formula & space group & case & functional & remark & highest Γ-point phonon frequency [1/cm] & lab value \\
\hline
orthorhombic AuNiZr2 & No. 26 & - & MACE-MPA-0 (machine-learned potential) & without LO-TO splitting & 166 & - \\
KLiIrCl6 & P312 & - & MACE-MPA-0 (machine-learned potential) & without LO-TO splitting & 320 & - \\
C16H22O8 & P-1 & at 3 GPa & r2SCAN+D3(BJ) & without LO-TO splitting & 3186 & - \\
Sc2HfIn & P4/mmm & - & DFT-PBEsol & without LO-TO splitting & 202 & - \\
VFeCo6 & P-6m2 & - & DFT-PBEsol & doubtful; without LO-TO splitting & 306 & - \\
monoclinic TiMn2S4 & No. 8 & - & PET-OMat-S (machine-learned potential) & without LO-TO splitting & 393 & - \\
cubic CoIr & No. 221 & - & DFT-PBEsol & not the ground state; without LO-TO splitting & 241 & - \\
Ni2Mo2AgCu3 & P4mm & - & PET-OMat-S (machine-learned potential) & without LO-TO splitting & 251 & - \\
tetragonal BiAsO4 & No. 141 & - & DFT-PBEsol & without LO-TO splitting & 814 & - \\
tetragonal CS2 & No. 136 & P = 1 GPa & HSE06+D3 & without LO-TO splitting & 1549 & CS2 (Cmce) at ambient pressure: highest zone-centre phonon = 1530 cm⁻¹ (ATR infrared) \\
tetragonal IrMo3V4 & No. 123 & - & SevenNet-0 (machine-learned potential) & without LO-TO splitting & 245 & - \\
cubic Ga6K & No. 221 & - & N12 & without LO-TO splitting & 343 & - \\
KTcBr6 & R-3 & - & PET-OMat-S (machine-learned potential) & without LO-TO splitting & 208 & - \\
tetragonal Ga2CuPS2 & No. 119 & - & MACE-MPA-0 (machine-learned potential) & without LO-TO splitting & 335 & - \\
Ti2CoPt2CuAl2 & P-4m2 & - & PET-OMat-S (machine-learned potential) & not the ground state; without LO-TO splitting & 315 & - \\
tetragonal Sc2Ca3O6 & No. 139 & - & rigid-ion Morse (force field) & without LO-TO splitting & 844 & - \\
tetragonal ordered LiBr0.5I0.5 & No. 123 & - & DFT-PBEsol & without LO-TO splitting & 274 & - \\
orthorhombic In2Sb2B3N7 & No. 44 & - & PET-OMat-S (machine-learned potential) & without LO-TO splitting & 936 & - \\
tetragonal NbBiBa2O6 & No. 87 & - & MACE-MPA-0+D3(BJ) (machine-learned potential) & without LO-TO splitting & 726 & - \\
rock-salt ZrN & Fm-3m & - & DFT (LDA) & without LO-TO splitting & 511 & - \\
tetragonal Al6Ni4PtIr & No. 107 & - & DFT-PBEsol & without LO-TO splitting & 369 & - \\
orthorhombic MoW2NbS8 & No. 25 & - & GFN1-xTB (tight binding) & without LO-TO splitting & 440 & - \\
cubic Cu4NbMg & No. 216 & - & PET-OMAD-S (machine-learned potential) & without LO-TO splitting & 336 & - \\
tetragonal ordered CuS0.5Te0.5 & No. 122 & - & DFT-PBEsol & without LO-TO splitting & 335 & - \\
tetragonal Al2Co & No. 139 & - & DFT-PBEsol & without LO-TO splitting & 468 & - \\
orthorhombic WInN3 & No. 26 & - & DFT-PBEsol & without LO-TO splitting & 879 & - \\
ZrTe3Se & Ama2 & - & DFT-HSE06 & without LO-TO splitting & 239 & - \\
monoclinic Pt5Fe & No. 12 & - & MEAM (force field) & without LO-TO splitting & 204 & - \\
monoclinic Bi5InHg2 & No. 8 & - & PET-OMat-S (machine-learned potential) & doubtful: it relaxed to a cell whose proportions differ from the given one's by over 8%; without LO-TO splitting & 98 & - \\
orthorhombic C4H6N2Te2Ge & No. 59 & P = 1 GPa & rVV10 & without LO-TO splitting & 3077 & - \\
trigonal Hg2Pd4Mg3 & No. 164 & - & MACE-MPA-0 (machine-learned potential) & without LO-TO splitting & 244 & - \\
hexagonal Al3CoTi2 & No. 194 & - & EAM (force field) & doubtful: it relaxed to a cell whose proportions differ from the given one's by over 8%; without LO-TO splitting & 436 & - \\